Compound  Space group  Case  Theory  Remark  Result  lab value
Cd2AgAl  F-43m, no. 216  -  PBE  doubtful  mean Fermi speed 12.44 10⁵ m/s  -
HfCrN2  P-3m1, no. 164  -  PBE  -  D_calc 10.03 g/cc; mean nearest-neighbor separation 2.176 Å; cell length a 3.054 Å; length of lattice vector c 5.300 Å; Cr-site bond length averaged over the 6 nearest neighbours 2.145 Å  -
Ga5AlN5P  P3m1  -  MACE-MPA-0 (machine-learned potential)  -  cell volume per atom 12.7 Å³ per atom  -
molybdenum trioxide-II  -  +1.6% strain along [010], no Poisson relaxation  HSE06@PBE  -  theoretical minimum direct band gap 4.261 eV  MoO3 (orthorhombic alpha-MoO3, Pnma): smallest direct gap 3.2 eV (nanostructure, diffuse reflectance spectroscopy)
HAlO2  -  sheet, +2.4% uniaxial strain in its plane, at right angles to a shortest lattice vector  r2SCAN+D4  -  electron affinity 0.98 eV  -
CuPt-type In0.5Ga0.5P  -  under biaxial strain of +0.75% in the (0001) plane  PBE  -  theoretical minimum direct band gap 0.493 eV  unstrained In0.5Ga0.5P (CuPt-ordered, R3m): band gap 1.85 eV (298 K, ordered alloy, smallest gap observed)
titanium dioxide  P4_2/nmc, no. 137  in the unit cell of HfO2  PBE  without LO-TO splitting  highest phonon wavenumber at q = 0 (without LO–TO splitting) 563 1/cm  unstrained TiO2 (rutile, P42/mnm): highest zone-centre phonon 826 cm⁻¹ (single crystal, B2g mode)
Ge2C3  R3m, no. 160  -  LDA  -  near-Fermi-level density of states (DOS, window half-width ≈ 0.2 eV) 0.153 states/eV per atom  -
cubic CsCdCl3  Pm-3m  -  r2SCAN+rVV10  -  theoretical minimum direct band gap 3.032 eV  CsCdCl3 (P63/mmc): optical gap 4.75 eV (optical absorption)
Ni3Zn2Ga  P4/mmm  -  PBEsol  -  E_form -0.32 eV/atom  -
Ni2Ge  P63/mmc  on the lattice of Ni2In  rev-vdW-DF2  -  net magnetization 0.00 μ_B/atom  -
Cd3ZnS3Se  P3m1  -  LDA  -  theoretical minimum direct band gap 1.243 eV  -